Formula & Symmetry & System & Theory & Remark & Volume per atom [Å3/atom] & lab value \\
\hline
GaAlSb$_2$ & R3m & uniaxial [0001] strain of -1.5% & SevenNet-l3i5 (machine-learned potential) & - & 30 & - \\
Si2N2O & Cmc21 & - & PBEsol & - & 12 & volume = 11.76 Å³/atom (diffraction) \\
TiWRu2 & P4/mmm & -4.5% biaxial strain in the (001) plane & MACE-MPA-0 (machine-learned potential) & - & 14 & - \\
SrCuSb & P6$_3$/mmc & +1% (0001) biaxial strain & vdW-DF2 & - & 29 & - \\
Ba$_2$CuO$_3$ & Immm & - & PBEsol & - & 17 & - \\
wurtzite indium(III) phosphide & - & - & PBEsol & - & 25 & InP (F-43m): volume = 25.27 Å³/atom (diffraction) \\
4H-zinc(II) selenide & - & - & Stillinger-Weber (force field) & - & 23 & ZnSe (F-43m): volume = 22.55 Å³/atom (diffraction) \\
MoFe$_2$Al & I4/mmm & +0.75% (001) biaxial strain & MACE-MPA-0 (machine-learned potential) & - & 13 & - \\
La$_2$ScFeO$_6$ & R-3 & - & PBEsol & doubtful & 12 & - \\
BAlP$_2$ & P3m1 & - & PBEsol & - & 16 & - \\
rock-salt ZrN & Fm-3m & - & PBE & - & 12 & volume = 11.99 Å³/atom (diffraction) \\
WMoO$_5$ & Amm2 & - & PBE & - & 13 & - \\